Simulation summary

B2 PdCu, at 12 GPa
functional: r2SCAN
mean atomic volume: 12.6 Å3/atom
lab value: PdCu (Pm-3m) at ambient pressure: volume 13.34 Å³/atom (diffraction)

Cu2SnS3 (dicopper tin trisulfide) (Cc), -2.4% biaxial strain in the (001) plane
functional: SevenNet-0 (machine-learned potential)
mean atomic volume: 19.9 Å3/atom
lab value: unstrained Cu2SnS3 (Cc): volume 20.06 Å³/atom (293 K, diffraction)

BaAg2Se2 (I4/mmm)
functional: LDA
mean atomic volume: 23.4 Å3/atom

Sn2Cu5Te7 (C2), -1% uniaxial strain along [001]
functional: PET-OMat-S (machine-learned potential)
mean atomic volume: 28.7 Å3/atom